When Au₂HgTe₂ [Pmmn] is calculated with DFT-PBEsol, the volume is 24.8 Å³/atom.
We ran DFT-r2SCAN on yttrium oxytelluride (Y₂O₂Te) [I4/mmm] (P = 10 GPa) and found that its volume is 17.4 Å³/atom.
When PbH2CdO2Cl2 [P3m1] is calculated with mBEEF, the volume is 17.5 Å³/atom.
We ran DFT-PBEsol on As₃Ga₃InSb [Amm2] and found that its volume is 25.4 Å³/atom.
We ran DFT-HSE06 on anti-ReO3 cuprous nitride and found that its volume is 13.9 Å³/atom. In experiments on Cu3N (Pm-3m), the volume is 13.87 Å³/atom (diffraction).
We ran DFT-PBEsol on Au₂GeTe₄Zn [I4̄2m] and found that its volume is 29.5 Å³/atom.
When InS₅ScTe [P1] is calculated with DFT-PBEsol, the volume is 27.4 Å³/atom.
When lanthanum fluoride sulfide (LaSF) [P6̄m2] is calculated with DFT-PBEsol, the volume is 19.2 Å³/atom. In experiments on LaSF (P4/nmm), the volume is 19.09 Å³/atom (diffraction).